DFT results

* B20 MnGe, biaxially strained by -2% in the (111) plane: hybrid DFT (HSE06) theoretical electronic band gap 0.00 eV [observed: unstrained MnGe (P213): band gap = 0 eV (a metal, no gap)]
* BaCuTeF [#129], lattice fixed to that of BaCuSeF: DFT (PBEsol) theoretical electronic band gap 0.77 eV [observed: unstrained BaCuTeF (P4/nmm): band gap = 2.3 eV]